With PET-OMat-S (machine-learned potential), we obtain for Au$_8$Sn [I4/mmm, no. 139] an incompressibility of 116 GPa. Calculations on Ti$_3$Mo$_2$Si$_2$C$_7$ [R3m, no. 160] with SevenNet-0 (machine-learned potential) yield an elastic tensor component C$_{44}$ of 16.94 GPa, an isotropic Poisson ratio (VRH) of 0.423, a polycrystalline P-wave velocity of 7.067 km/s, a v$_t$ (polycrystal) of 2.584 km/s and an elastic-constant Debye temperature T$_D$ of 378.7 K. Calculations on NbAs [I4$_1$md, no. 109] with CHGNet 0.3.0 (machine-learned potential) (remark: without LO-TO splitting) yield a maximum zone-center phonon frequency (no LO-TO splitting) of 172 cm⁻¹. As measured, it has a highest zone-centre phonon of 275 cm⁻¹ (body-centred tetragonal, non-centrosymmetric (C4v), single crystal, 300 K, Raman spectroscopy). Calculations on IrRhPt$_{10}$ [I4/mmm, no. 139] (external pressure of 4.5 GPa) with DFT (r2SCAN) yield a volume per atom of 14.8 A^3/atom.